First-principles data

* plutonium oxychloride (PuOCl) (P4/nmm), (100)-oriented surface, 7.9 Å film: HSE06 highest spin moment of any atom 4.342 μ_B
* Ba2 Co1 Cu2 O2 S2 (I4/mmm), neutral interstitial helium ($\mathrm{He_{i}}$), 36-atom cell: r²SCAN highest spin moment of any atom 2.368 μ_B
* UAg2Tl2Se4 (C2/m), (010) surface, 4.2 Å film: r²SCAN highest spin moment of any atom 2.047 μ_B
* Na$_4$H$_{12}$N$_8$C$_8$O$_{11}$F (Cm): LDA highest spin moment of any atom 0.234 μ_B
* Zr2TaTiO8 (C222): HSE06 highest spin moment of any atom 0.883 μ_B
* (010)-oriented Au1 Co1 K2 O4 surface (Amm2), 6.6 Å film: GGA-PBEsol highest spin moment of any atom 1.526 μ_B
* MnV2O4 (I41/amd): HSE12s (remark: not the ground state) highest spin moment of any atom 4.300 μ_B [observed: MnV2O4 (Fd-3m): ordered moment = 4.2 μB (for Mn, roughly, at 5 K, by neutron diffraction, on a powder)]
* Ba1 Co1 O8 S2 (C2/m): r²SCAN highest spin moment of any atom 2.664 μ_B
* (10$\bar{1}$0)-oriented Gd1 La2 O3 surface (P$\bar{3}$m1), 12.2 Å film: GGA-PBEsol (remark: doubtful: the result may have an error that comes from the set-up or the analysis) highest spin moment of any atom 6.805 μ_B
* BaEuH2Cl2 (Imma): HSE06 highest spin moment of any atom 6.864 μ_B, formation energy referenced to the P4/nmm phases of EuHCl and BaHCl 14.31 meV/atom
* As3 Cu2 O1 U2 (P4/nmm): HSE06 highest spin moment of any atom 2.019 μ_B
* Hf2 O8 Ti1 W1 (Pm), chlorine-for-oxygen substitution (ClO) (site 6 of 8), 1 in 16: HISS highest spin moment of any atom 1.570 μ_B
* Cu1 F4 Sr1 (I4/mcm): HLE17 highest spin moment of any atom 0.688 μ_B
* Fe1 Sb1 Te1 (Pnma): HSE06 (remark: not the ground state; doubtful: it relaxed to a cell whose proportions differ from the given one's by over 8%) highest spin moment of any atom 2.958 μ_B
* (010)-oriented B2 Ba2 Mn1 O6 surface (C2/m), 8.0 Å film: HISS (remark: not the ground state) highest spin moment of any atom 4.431 μ_B
* (11$\bar{2}$0)-oriented Ba1 O6 Ru1 V1 surface (P312), 10.2 Å film: GGA-PBEsol (remark: not the ground state) highest spin moment of any atom 1.092 μ_B
* (100)-oriented As2 Ba1 Mn1 O8 surface (C2/m), 8.1 Å film: r²SCAN (remark: not the ground state) highest spin moment of any atom 2.231 μ_B
* Cr1 Cs2 I6 In1 (Fm$\bar{3}$m): HSE06 (remark: not the ground state) highest spin moment of any atom 3.285 μ_B
* Cu1 O3 S1 (C2/m), fluorine-for-oxygen substitution (FO) (2-fold site), 1 in 18: r²SCAN+D3(BJ) highest spin moment of any atom 0.600 μ_B
* copper chromium disulfide (CuCrS$_2$) (R3m), (11$\bar{2}$0)-oriented surface, 5.2 Å film: GGA-PBEsol highest spin moment of any atom 3.006 μ_B
* C2 Ca1 Co1 O6 (R$\bar{3}$): r²SCAN highest spin moment of any atom 2.669 μ_B
* delafossite ScCuO2 (R-3m), Bi substituting for Cu, 1 in 7: GGA-PBEsol (remark: doubtful: differences from other cells or methods may come from unequal k-meshes, smearings or other settings) highest spin moment of any atom 0.197 μ_B
* Cu2Ge3O8 (C2/m), (100) surface, 9.6 Å film: r²SCAN+D3(BJ)-ATM (remark: not the ground state) highest spin moment of any atom 0.706 μ_B
* Be16 O15 P1 (Cm): HLE17 highest spin moment of any atom 0.391 μ_B
* alpha-tin monoxide, molybdenum-for-tin substitution (MoSn), 1 in 16: HSE06 (remark: doubtful: differences from other cells or methods may come from unequal k-meshes, smearings or other settings) highest spin moment of any atom 2.165 μ_B
* ringwoodite (magnesium orthosilicate), rhenium-for-magnesium substitution (ReMg), 1 in 8: r²SCAN (remark: doubtful) highest spin moment of any atom 0.627 μ_B
* (0001)-oriented CmCl$_3$ surface (P6$_3$/m), 8.2 Å film: GGA-PBEsol highest spin moment of any atom 6.680 μ_B
* Al1 Cr1 Ga1 In1 O6 (R3): r²SCAN+SOC highest spin moment of any atom 2.841 μ_B, magnitude of the largest atomic orbital magnetic moment 0.025 μ_B
* (110)-oriented Nb1 Ni1 O4 surface (I4$_1$md), 9.3 Å film: GGA-PBEsol highest spin moment of any atom 0.773 μ_B
* Ce2 F4 Se1 (R$\bar{3}$m): PBEsol+SOC (remark: doubtful: the moment doesn't fit the electron count, so bands are partly filled on this k-mesh) highest spin moment of any atom 0.900 μ_B, magnitude of the largest atomic orbital magnetic moment 1.095 μ_B
* Al4CO4 (Cmc21), Nb substituting for Al (site 3 of 3), 4.17% Nb: GGA-PBEsol (remark: doubtful: differences from other cells or methods may come from unequal k-meshes, smearings or other settings) highest spin moment of any atom 0.800 μ_B
* In1 Ni2 O6 Ta1 (R3): MS-PBEl highest spin moment of any atom 1.614 μ_B